SrTl3 (space group Pm-3m), (111) surface, 8.4 Å film by optB88-vdW → work function 3.53 eV
AlGa3La (space group I4mm), (100) facet, 11.2 Å thick layer by DFT-PBEsol → work function 3.87 eV
Y4CoAg (space group C2/c), (001) surface, 11.6 Å film by hybrid DFT (HSE06) → work function 2.92 eV
HfNZr2 (space group R-3m), (11-20) facet, 8.0 Å thick layer by DFT (r2SCAN) → work function 3.08 eV
BaCu (space group R-3m), (11-20) surface, 6.6 Å film by SG4 → work function 2.40 eV; vs experiment: BaCu (P63/mmc): work function 2.5 eV
LaPSY (space group R3m), (11-20) facet, 4.0 Å thick layer by hybrid DFT (HSE06) → work function 2.38 eV
OSc3 (space group P6322), (11-20) facet, 13.9 Å thick layer by DFT-PBEsol → work function 3.00 eV
CaCo2P2 (space group P4/nmm), (100) surface, 11.5 Å film by DFT-PBEsol → work function 3.89 eV